At the r2SCAN level, BaPbF₄ (P4/mmm, no. 123) shows a bulk modulus of 69 GPa.
At the r2SCAN level, Li₅CuO₄ (P1̄, no. 2) (nonmagnetic calculation) shows a formation energy of -1.71 eV per atom.
Experiment gives BiF3 (Fm-3m) a volume of 12.10 Å³/atom (295 K, diffraction). At the r2SCAN level, BiF₃ (Pnma, no. 62) shows a volume of 13.9 Å³ per atom.
According to r²SCAN+U, NaMnF₃ (Pm3̄m, no. 221) has a largest atomic moment of 4.20 μB, a magnetisation of 0.00 T and a lead of parallel spins over the best other order of -39 meV per magnetic atom.
At the HSE06+D3 level, P₂Se₂S (Cmc2₁, no. 36) shows a volume of 24.4 Å³ per atom.
Experimentally, Bi2PdO4 (I4cm) has a volume of 15.69 Å³/atom (diffraction). At the r²SCAN+rVV10 level, Bi₂PdO₄ (P4mm, no. 99) shows a volume of 15.7 Å³ per atom.
At the r²SCAN+U level, NiMo₂O₆ (Pbcn, no. 60) shows a net magnetic moment of 0.00 μB per atom.
According to r²SCAN+U, Mg₅Co₂O₇ (C2/m, no. 12) has a density of 4.43 g/cm³ and an energy above competing phases of 2 meV/atom.
At the r²SCAN linear response, Monte Carlo level, MnCoPtAl (F-43m) (transition: Curie) shows a Curie temperature by linear response of 1114 K.
At the r2SCAN level, LiSi4C2N3 (Cmc21) shows a net magnetic moment of 0.00 μB per atom.
At the PBE level, GaCrSe3 (Pnma) shows a largest atomic moment of 2.82 μB, a magnetisation of 0.00 T and a lead of parallel spins over the best other order of -8 meV per magnetic atom.
According to a study of an altermagnet's splitting in HSE06 (with r²SCAN's k-mesh correction), Li2CoOS (Pmma) (remark: from a coarse k-mesh) has a mean altermagnetic splitting in HSE06 of 0.104 eV.
According to a learned potential, quasi-harmonic to first order, on a structure that the potential relaxed and DFT didn't, Cs₅I₄Br (R3̄m, no. 166) has a mean linear thermal expansion at 300 K by a learned potential of 43.9 10⁻⁶/K, a mean Grüneisen parameter at 300 K by a learned potential of 2.09, a thermal pressure coefficient at 300 K by a learned potential of 1.94 MPa/K, a thermal expansion along a at 300 K by a learned potential of 44.3 10⁻⁶/K, a thermal expansion along b at 300 K by a learned potential of 44.3 10⁻⁶/K and a thermal expansion along c at 300 K by a learned potential of 43.1 10⁻⁶/K.
At the HSE06 level, Mn3Fe2Se6 (Pmm2) shows a calculated least direct gap of 2.00 eV.
According to r2SCAN, Sr4Mn2Fe2O9 (I4mm) has a net magnetic moment of 0.35 μB per atom.
According to PBE, CsRbAu2 (P63/mmc) has a density of 5.38 g/cm³, an energy above competing phases of 36 meV/atom and a cohesive energy of 2.17 eV/atom.
According to PBE, CsSrBr₃ (Cmcm, no. 63) has a net magnetic moment of 0.00 μB per atom.
At the r²SCAN+rVV10 level, CdV₂O₆ (Cmce, no. 64) shows a bulk modulus of 42 GPa.
At the r2SCAN level, Fe₄Rh₅ (P4/mmm, no. 123) shows a density of 10.06 g/cm³, an energy above competing phases of 22 meV/atom, a cohesive energy of 5.28 eV/atom and a states at Fermi level of 0.47 per eV per atom.
At the r2SCAN level, K₂CSe₃ (C2/c, no. 15) shows a formation energy of -0.47 eV per atom.
At the r²SCAN+U level, MnTiO₄ (Pmmm, no. 47) shows a shear modulus of 122 GPa and a Young's modulus of 313 GPa.
At the HSE06+D3 level, GeBr3 (C2/m) shows a calculated band gap of 3.79 eV.
At the r²SCAN+rVV10 level, Al₃PS₃ (Cm, no. 8) shows a net magnetic moment of 0.00 μB per atom.
According to r2SCAN, Cs₃Au₃Bi₂ (R3̄m, no. 166) has a formation energy of -0.48 eV per atom.